According to r²SCAN+SOC, a lead dopant on a niobium site (5-fold site) in BaNb4O6 [P4/mmm, No. 123] (12.5% Pb) has a DOS near E_F (about ±0.4 eV) of 0.218 states/eV per atom.
According to HSE06 hybrid DFT, Ba2Mg2BiSbH2 [P21/m] has a calculated bandgap energy of 1.35 eV.
At the TM level, the (001) surface of NaAlSe2 [C2/m] (5.6 Å film) shows a calculated bandgap energy of 2.56 eV.
At the GGA-PBEsol level, a neutral nitrogen-site vacancy in GaAlNP [P3m1, No. 156] (36-atom cell, from the pure elements) shows a formation enthalpy of 2.31 eV.
According to r²SCAN+rVV10, a (010)-oriented surface of TiNi2CuAl2 [Amm2, No. 38] (8.5 Å film) has a calculated bandgap energy of 0.00 eV.
According to GGA-PBEsol, a (100)-oriented surface of Sr2Fe2OSe2F2 [I4/mmm, No. 139] (8.0 Å film) has a DOS near E_F (about ±0.2 eV) of 0.526 states/eV per atom, a spin polarization ratio near the Fermi energy of -26.66 % and a largest on-site spin moment of 3.059 μB.
At the r2SCAN meta-GGA level, neutral aluminum on the antimony site (site 1 of 4) in ordered Ga0.8Al0.2As0.2Sb0.8 [Imm2, No. 44] (30-atom cell) shows a mean radial shift ⟨Δr⟩ of the defect's first neighbours (negative if inward) of -0.091 Å and a maximum host-atom displacement of 0.122 Å.
According to HSE06 hybrid DFT, a (11-20)-oriented surface of BaBi2O6 [P-31m, No. 162] (8.4 Å film) has a calculated bandgap energy of 2.66 eV. In experiments on bulk BaBi2O6 (P-31m), the optical gap is 1.93 eV (diffuse reflectance).
At the r2SCAN meta-GGA level, TaTiNb5V5 [P2/m] shows a V/N of 16.0 Å³/atom.
At the PET-OMAD-S (machine-learned potential) level, Cd substituting for Pd (12-fold site) in LaPd8Cu4 [C2/m] (1 in 16) shows a ΔE_sub of -0.42 eV.
At the DFT-LDA level, a (110)-oriented surface of HfRhCuZn [F-43m, No. 216] (10.9 Å film) shows a calculated bandgap energy of 0.00 eV.
At the BEEF-vdW level, an antimony dopant on a tin site (site 1 of 4) in ordered Sn0.5Ge0.5 [R3m, No. 160] (1 in 16) shows a DOS near E_F (about ±0.4 eV) of 0.148 states/eV per atom.
At the HSE06 hybrid DFT level, a manganese dopant on a cadmium site in stannite-type Cu2CdSnTe4 (1 in 4) shows a calculated ε(lowest unoccupied) − ε(highest occupied) of 0.616 eV, a net spin magnetic moment per cell of 4.999 μB and a largest on-site spin moment of 4.474 μB.
At the r²SCAN+SOC level, a (100)-oriented surface of ordered Ba1.5Sr1.5Mg [Immm, No. 71] (8.9 Å film) shows a work function φ of 2.50 eV.
At the SG4 level, a (11-20)-oriented surface of CdIn4Sb4S [R3m, No. 160] (6.8 Å film) shows a VBM depth below vacuum of 4.67 eV.
According to SevenNet-0+D3(BJ) (machine-learned potential), SrAl2O4 [C2] has a V/N of 13.9 Å³/atom. When SrAl2O4 (P21) is measured, the volume is 13.71 Å³/atom (diffraction).
According to rVV10, an antimony dopant on a bismuth site (7-fold site) in Bi2OSF2 [Pmc21, No. 26] (1 in 8) has a calculated widest gap in the density of states around E_F of 2.370 eV and a calculated ε(lowest unoccupied) − ε(highest occupied) of 2.370 eV.
According to r2SCAN meta-GGA, a rhodium dopant on a copper site in chalcopyrite CuInS2 (1 in 8) (remark: doubtful: the run may have ended in a false, metastable or unconverged electronic or spin state) has a calculated ε(lowest unoccupied) − ε(highest occupied) of 0.000 eV.
According to GGA-PBEsol, a (001)-oriented surface of Ti2TaCo3 [Imma, No. 74] (11.8 Å film) has a calculated bandgap energy of 0.00 eV.
According to r2SCAN meta-GGA, a (010)-oriented surface of V6Mo2Mn [C2/m, No. 12] (6.4 Å film) has a work function φ of 4.89 eV.
According to HSE06 hybrid DFT, a (001)-oriented surface of Cu4ZrS4 [I-42m, No. 121] (5.3 Å film) has a VBM depth below vacuum of 5.94 eV.
At the r2SCAN meta-GGA level, the (001) surface of Ti6CO2 [Pnnm] (4.4 Å film) shows a work function φ of 3.31 eV.
At the HSE06 hybrid DFT level, Li3RuO4 [P2/c] shows a cell length a of 5.100 Å, a b of 5.842 Å and a unit-cell parameter c of 5.070 Å.
According to HSE06 hybrid DFT, a (100)-oriented surface of SnGeSi4 [I-4m2, No. 119] (8.0 Å film, hydrogen-capped) has a VBM depth below vacuum of 4.78 eV.